First-principles data

ordered Sn<sub>0.2</sub>Si<sub>0.4</sub>Ge<sub>0.4</sub> in Cm; MACE-MPA-0 (machine-learned potential); longitudinal sound speed in the polycrystalline material: 4.918 km s⁻¹; polycrystalline transverse sound velocity: 2.608 km s⁻¹; Debye temperature from elastic constants: 300.6 K
Ta<sub>6</sub>CN<sub>2</sub> in P312, neutral missing Ta atom, 27-atom cell, from the pure elements; rev-vdW-DF2 (remark: doubtful: it includes the strain energy of another functional's geometry); formation energy E<sub>f</sub>: 3.77 eV
alpha-quartz SiO2 in P3121, (0001) surface, 7.4 Å film; HSE03; calculated E<sub>g</sub>^dir: 4.882 eV; vs expt.: bulk SiO2 (P42/mnm): optical gap 8.75 eV (single crystal, 290 K, optical absorption threshold)
anti-ThCr2Si2-type La<sub>2</sub>BiO<sub>2</sub>, substitutional C impurity at the O site, 25% C; DFT (PBEsol); electronic density of states near the Fermi level (within about 0.4 eV): 0.529 states/eV per atom
Al<sub>4</sub>B<sub>4</sub>N<sub>4</sub>Sb<sub>3</sub>As in P-6m2; PBE+D3(BJ); calculated density: 3.952 g cm⁻³; mean distance to the closest neighbouring atom: 1.949 angstrom; a: 6.835 angstrom; length of lattice vector c: 6.723 angstrom; average distance between As and its 3 nearest neighbours: 1.861 angstrom; average distance between Sb and its 3 nearest neighbours: 2.013 angstrom
MgCd<sub>2</sub>S<sub>3</sub> in Imm2, (010) slab, 12.2 Å film; HSE06@PBE; conduction band minimum below the vacuum level: 4.01 eV
BaAl<sub>2</sub>Si<sub>2</sub> in Pnma, (010) slab, 8.5 Å film; revPBE; calculated E<sub>g</sub>^dir: 0.551 eV
SnSi<sub>2</sub>CGe<sub>2</sub> in P3m1, (11-20) slab, 7.5 Å film; DFT-LDA; surface energy: 1.27 J/m²